ordered Hf0.5Ti0.5O2 [P2_1/m] by DFT (PBEsol) => E_form -3.37 eV atom⁻¹; vs observed: HfTiO4 (orthorhombic alpha-PbO2 type, disordered, Pbcn): formation enthalpy = -2034 kJ/mol (powder, 298 K, oxide-melt solution calorimetry with tabulated oxide enthalpies)
WMo2S6 [Cm], sheet, 2 layers by PBE+D3(BJ) => cleavage energy 0.56 J/m^2
ordered GeS0.5Se0.25Te0.25(010) [Cm], 4.0-Å-thick slab by DFT (PBEsol) => mean NN distance 2.499 Å, slab thickness between the outermost nuclei 2.534 Å, shortest interatomic contact 2.414 Å
norsethite BaMgC2O6(11-20) [R-3m], 7.6-Å-thick slab by PBE+D3(BJ) => electron affinity χ 2.56 eV
ordered ZnSe0.25S0.75 [Cm] by DFT (PBEsol) => mixing enthalpy with respect to P63mc ZnSe and P63mc ZnS 8.480 meV/atom
2H-AlN(10-10), 8.1-Å-thick slab by HSE06@PBE => ionization energy 6.55 eV; vs observed: AlN (P63mc): ionisation energy = 9.5 eV (air-exposed epitaxial film, unchanged after sputter and anneal, synchrotron ARUPS)
ZrSnS2Se2 [Pm], sheet, number of layers: 2 by DFT-LDA => cleavage energy 0.21 J/m^2
wurtzite CdS by BLYP (remark: doubtful: it includes the strain energy of another functional's geometry) => E_form -0.65 eV atom⁻¹; vs observed: formation enthalpy = -144 kJ/mol (298 K)
ordered Ge0.25Si0.75O2 [Cmmm] by DFT (PBEsol) (remark: doubtful: it includes the strain energy of another functional's geometry) => E_form -2.53 eV atom⁻¹
CsCl-type SiRu, Hf_{Si} center, site fraction 1/16 by MACE-MPA-0 (machine-learned potential) => substitution energy E_sub -0.68 eV
alpha-LiSiNO(100), 13.0-Å-thick slab by rev-vdW-DF2 => ionization energy 6.20 eV
cerium lanthanum hydride (CeLaH4) [R-3m], neutral Ce_{La} center, relative to the pure elements, supercell of 24 atoms by DFT (PBEsol) => formation energy 0.50 eV
zincblende GeC [F-43m], P_{C} center, site fraction 1/16 by hybrid DFT (HSE06) (remark: doubtful) => total spin magnetic moment of the cell 0.250 μB, maximum local spin moment 0.010 μB
aluminum oxide (Al2O3) [R-3], (11-20) face, 7.2-Å-thick slab by PBE0@PBE => calculated bandgap energy 6.11 eV; vs observed: bulk Al2O3 (R-3c): band gap = 8.8 eV
yttrium scandium nitride (YSc4N5) [I4/m], (110) face, 5.1-Å-thick slab by PET-MAD-S 1.6 (machine-learned potential) => surface energy per unit area 2.18 J/m^2
magnesium zinc oxide (MgZn5O6) [Cm], Li_{Zn} center (site 1 of 5), site fraction 1/15 by DFT (PBE) (remark: doubtful: it includes the strain energy of another functional's geometry) => substitution energy E_sub 0.79 eV
ordered Hf0.25Zr0.75 [P6_3/mmc], W_{Hf} center, site fraction 1/6 by rev-vdW-DF2 => density of states within about 0.4 eV of the Fermi energy 1.101 states/eV per atom
rocksalt CsCl(001) [Fm-3m], 10.3-Å-thick slab by PBEsol+D3(BJ) => ionization energy 5.81 eV; vs observed: CsCl (Pm-3m): ionisation energy = 7.71 eV (photoelectric threshold)
GaNbO4 [Cmmm], (010) surface, 6.7 Å film by MACE-MPA-0 (machine-learned potential) => surface energy per unit area 0.24 J/m^2
W-Mo compound W6Mo [C2/m], (110) face, 8.7-Å-thick slab by r2SCAN+SOC (remark: doubtful: it includes the strain energy of another functional's geometry) => surface energy per unit area 3.77 J/m^2
ZnSiCl6 [R-3] by DFT (PBE) => calculated largest E_g near the Fermi energy 2.201 eV, calculated highest occupied to lowest unoccupied eigenvalue gap 2.201 eV
ZrTa3C4 [Pm-3m], Si substituting for C (next to 4 Ta and 2 Zr), 1 in 16 by DFT (PBE) => density of states within about 0.4 eV of the Fermi energy 0.317 states/eV per atom
B2PN, sheet by DFT (PBEsol) (remark: doubtful: the cell and its end members may not have kept one structure) => mixing energy relative to isostructural BN and BP sheets 401.6 meV/atom
LaBiOSe2(100) [P4/nmm], 4.1-Å-thick slab by DFT (PBEsol) => surface energy per unit area 0.41 J/m^2